First-principles data

Task: estimate the LDA+SOC result for a two-dimensional crystal of bismuth selenide (under an in-plane biaxial strain of +3%).
Answer: computed electronic band gap 0.28 eV

Q: What does DFT-PBE give for cubic CaHoPd2 (space group Fm-3m) (+1.5% (001) biaxial strain) (remark: not the ground state)?
A: The magnetization M is 0.90 μB/atom.

Task: estimate the RPBE result for SiSe2 (space group P3121) (-0.5% biaxial strain in the (0001) plane).
Answer: strain energy 0.032 meV/atom and ⟨σ∥⟩ (tension positive) -0.221 GPa

Task: estimate the DFT-PBE result for tetragonal rutile tin dioxide.
Answer: conduction-band effective mass 0.16 m_e
Measurements on SnO2 (P42/mnm) find an electron mass of 0.3 m_e (density-of-states).

Task: estimate the DFT (r2SCAN) result for L12 Pt3Fe (space group Pm-3m) (remark: not the ground state).
Answer: volume per atom 14.7 Å³ per atom
Experimentally, it has a volume of 14.42 Å³/atom (diffraction).

Task: estimate the DFT-PBE result for Heusler Co2MnSi (space group Fm-3m).
Answer: E_f -0.44 eV atom⁻¹
Experiment gives it a formation enthalpy of -169 kJ/mol (at 298 K, by direct synthesis calorimetry).

Q: What does DFT-PBEsol give for orthorhombic AgCuO (space group Cmme)?
A: The lowest optical phonon frequency at Γ (imaginary shown as negative) is 33.84 cm⁻¹.

Q: What does DFT (LDA) give for BiSb3SeTe5 (space group R3m) (remark: doubtful: the gap is so narrow that the bands may be crossed or inverted)?
A: The computed direct band gap is 0.147 eV.

Task: estimate the DFT-PBE result for tetragonal KLaBi (space group I4/mmm).
Answer: computed electronic band gap 0.00 eV

Q: What does DFT (r2SCAN) give for trigonal TaNbSSe3 (space group P3m1) (-1.5% (0001) biaxial strain)?
A: The computed electronic band gap is 0.00 eV.

Q: What does DFT (LDA) give for rhombohedral NiSnI6 (space group R3) (remark: doubtful: the gap is so narrow that the bands may be inverted)?
A: The conduction-band effective mass is 0.87 m_e.

Q: What does MACE-MPA-0 (machine-learned potential) give for orthorhombic W2TeO9 (space group Cmmm)?
A: The volume per atom is 15.4 Å³ per atom.